Computed values

Q: What does r2SCAN+U give for ZnMn2(PO4)2·H2O (space group P21/c, #14)?
A: The atomic volume is 10.8 Å³ per atom.
Measurements on it find a volume of 10.78 Å³/atom (296 K, diffraction).

Task: estimate the r²SCAN result for Co2Fe2B (space group P4/nmm, #129).
Answer: magnetic moment per atom 1.50 μB/atom

Q: What does r2SCAN+U give for Ni5O6 (space group C2/m, #12)?
A: The K0 is 165 GPa.

Q: What does r2SCAN+rVV10 give for ScSbF6 (space group Pc, #7)?
A: The calculated VBM–CBM gap is 5.29 eV.

Task: estimate the r²SCAN result for Ir2TiO6 (space group Cmmm, #65).
Answer: heat of formation -1.71 eV per atom

Q: What does r2SCAN+U give for beta-Cu2As2O7?
A: The mass density is 4.79 g/cm^3 and the energy relative to competing phases is 15 meV per atom.
Measurements on Cu2As2O7 (monoclinic) find a density of 4.67 g/cm³.

Task: estimate the r2SCAN+DMFT at 600 K with a fixed double counting, paramagnetic result for MoMnP (space group Pnma) (double counting: fixed, bands: r2scan, kelvin: 600).
Answer: DMFT spectral gap in the paramagnetic state 0.0 eV, maximum persistent local moment μ_loc (one Cartesian component, paramagnetic DMFT) 0.88 μ_B and maximum DMFT instantaneous local moment √⟨m_z²⟩ 2.12 μ_B

Task: estimate the r²SCAN result for Fe2CoCa2N3 (space group Cmm2, #35).
Answer: heat of formation -0.48 eV per atom

Q: What does r²SCAN give for MnBaSe2 (space group Pnma, #62)?
A: The heat of formation is -1.68 eV per atom.

Q: What does r²SCAN give for V2Ti3ZnN6 (space group Pc, #7)?
A: The magnetic moment per atom is 0.00 μB/atom.

Task: estimate the r²SCAN result for InSc3LaN5 (space group P1, #1).
Answer: mass density 5.65 g/cm^3, energy relative to competing phases 96 meV per atom and cohesive energy (E_coh) 5.77 eV per atom

Q: What does HSEsol give for PaCsSe3 (space group P63/mmc, #194)?
A: The atomic volume is 35.7 Å³ per atom.

Q: What does r²SCAN give for In4SrLi4Ge4(10-12) (space group P-3m1, #164)?
A: The workfunction is 3.62 eV.

Task: estimate the r2SCAN+rVV10 result for NbZrTe5 (space group Cmcm, #63) (spin polarisation off).
Answer: atomic volume 30.4 Å³ per atom

Task: estimate the r²SCAN result for AgZn2P2O8 (space group P21/c, #14).
Answer: atomic volume 11.8 Å³ per atom

Task: estimate the r²SCAN result for V2O5(001) (space group C2/m, #12).
Answer: surface energy 0.02 J/m^2

Task: estimate the HSE result for Tc5ReSr4Ba2O18 (space group I4/mmm, #139).
Answer: atomic volume 12.6 Å³ per atom

Q: What does r2SCANh give for W2O5Br2 (space group C2/m, #12)?
A: The calculated lowest direct bandgap is 2.43 eV, the bandgap calculated with spin–orbit coupling (SOC) is 2.18 eV, the mass density is 5.89 g/cm^3 and the energy relative to competing phases is 9 meV per atom.

Task: estimate the PBEsol+DMFT at 600 K with a fixed double counting, paramagnetic result for Sn3Mn (space group P-1, #2).
Answer: DMFT spectral gap in the paramagnetic state 0.0 eV, maximum DMFT instantaneous local moment √⟨m_z²⟩ 3.40 μ_B and maximum persistent local moment μ_loc (one Cartesian component, paramagnetic DMFT) 3.18 μ_B

Task: estimate the r2SCAN+rVV10 result for MoNb2Te4 (space group Cm, #8).
Answer: calculated VBM–CBM gap 0.00 eV

Q: What does r2SCAN+U give for CoSrO2 (space group I-42d, #122)?
A: The magnetic moment per atom is 0.00 μB/atom.

Task: estimate the r²SCAN result for AlScCa3Sb4 (space group Pbam, #55).
Answer: atomic volume 29.4 Å³ per atom

Task: estimate the r2SCAN+U result for GaMn2Na6O3F7 (space group P3m1, #156).
Answer: K0 66 GPa

Task: estimate the r²SCAN result for NbMn6Os3 (space group R32).
Answer: magnetic moment per atom 0.03 μB/atom